First-principles data

When Mo (Im-3m) (+1.6% biaxial strain in the (110) plane) is calculated with LDA, the calculated bandgap energy is 0.00 eV. When unstrained Mo (Im-3m) is measured, the band gap is 0 eV (a metal, no gap). We ran PET-OMat-S+D3(BJ) (machine-learned potential) on the beryllium zinc sulfide BeZnS2 (Pmn2_1) and found that its cell volume per atom is 16.5 Å3/atom. When the scandium silicide ScSi2 (P6/mmm) is calculated with r2SCAN, the cell volume per atom is 16.9 Å3/atom. In experiments on ScSi2 (P6/mmm), the volume is 14.97 Å³/atom (diffraction). When CuC2N3 (Cmcm) (under biaxial strain of +1% in the (001) plane) is calculated with vdW-DF3-opt1 (remark: doubtful: it relaxed to a cell whose proportions differ from the given one's by over 8%), the cell volume per atom is 12.9 Å3/atom. We ran HSE06 on Pb4Se3S (Cm) and found that its calculated bandgap energy is 1.44 eV. When intermetallic YCu4Al2 (I4/mmm) is calculated with r²SCAN+SOC, the cell volume per atom is 14.7 Å3/atom. When intermetallic HfTiHg (P4/nmm) is calculated with PET-OMAD-S (machine-learned potential), the VRH shear modulus G is 23.12 GPa, the polycrystalline Young's modulus (Hill) is 64.74 GPa, the second-order elastic constant C11 is 118.0 GPa, the second-order elastic constant C12 is 115.6 GPa, the second-order elastic constant C13 is 88.03 GPa and the second-order elastic constant C33 is 152.1 GPa. When Be2Al2Si2P5N (P1) is calculated with r²SCAN+D3(BJ), the orientationally averaged effective hole mass (harmonic average) is 0.530 mₑ. When Sb2S2Se (R-3m) (pressure: 3 GPa) is calculated with CHGNet 0.3.0+D3(BJ) (machine-learned potential) (remark: doubtful: it relaxed to a cell whose proportions differ from the given one's by over 8%), the cell volume per atom is 22.1 Å3/atom. We ran HSE06 on the rubidium strontium antimonide RbSrSb (P4/nmm) (cell parameters taken from RbSrAs) and found that its calculated bandgap energy is 2.20 eV. We ran HSE06 on intermetallic CuNb5 (Cmmm) and found that its density of states within about 0.2 eV of the Fermi energy is 0.635 states/eV per atom, its VRH shear modulus G is 43.24 GPa, its polycrystalline Young's modulus (Hill) is 120.0 GPa, its νH is 0.387, its polycrystalline longitudinal sound velocity is 5.236 km/s and its transverse sound velocity vt of the polycrystalline aggregate is 2.246 km/s. When intermetallic Zr5Cr (Cmmm) is calculated with PET-OMat-S (machine-learned potential) (remark: doubtful: it relaxed to a cell whose proportions differ from the given one's by over 8%), the lowest zone-center optical phonon frequency (negative if imaginary) is -66.72 cm-1. We ran rev-vdW-DF2 on intermetallic Sr4Pt (P2/m) and found that its lowest zone-center optical phonon frequency (negative if imaginary) is 39.51 cm-1. We ran HSE06 on HgSbO2F (P2_1/m) and found that its calculated minimum direct band gap is 2.065 eV. We ran r2SCAN on the barium vanadium oxide Ba2VO4 (I4/mmm) (under biaxial strain of +3% in the (100) plane) and found that its lowest zone-center optical phonon frequency (negative if imaginary) is -194.5 cm-1. We ran r2SCAN on the lithium gallium germanide LiGa2Ge (P4/mmm) and found that its calculated bandgap energy is 0.00 eV. We ran r2SCAN on intermetallic Pt8NiPd (P4/m) ((001) in-plane biaxial strain of +1.6%, no out-of-plane cell relaxation) and found that its nearest-neighbor distance averaged over all atoms is 2.742 Å, its smallest first-neighbour distance of platinum is 2.727 Å and its largest Pt–ligand distance in the first coordination shell is 2.869 Å. We ran HISS on CoPdNi4 (Cmmm) (+1.5% biaxial strain in the (001) plane) (remark: doubtful: the cell isn't fully relaxed) and found that its calculated bandgap energy is 0.00 eV. When MgSnPAs (Cc) is calculated with r2SCAN, the electron band mass is 0.13 mₑ. When V5Sn (Cmmm) is calculated with PET-OMat-S (machine-learned potential), the lowest zone-center optical phonon frequency (negative if imaginary) is 118.6 cm-1. When the lanthanum yttrium copper sulfide LaYCu2S4 (P-3m1) (under biaxial strain of +1.5% in the (11-20) plane) is calculated with PBEsol, the direction-averaged optical dielectric constant is 5.735 and the orientationally averaged refractive index in the long-wavelength limit is 2.395. We ran PBE0 on NaGeAs (R3m) and found that its calculated bandgap energy is 1.39 eV. When intermetallic Mo2IrRh (I4/mmm) is calculated with LDA (VWN), the density of states within about 0.2 eV of the Fermi energy is 0.532 states/eV per atom and the average Fermi velocity is 6.968 10⁵ m/s. When intermetallic NbPt4 (I4/m) is calculated with LDA (remark: doubtful: it includes the strain energy of another functional's geometry), the formation energy is -0.52 eV/atom.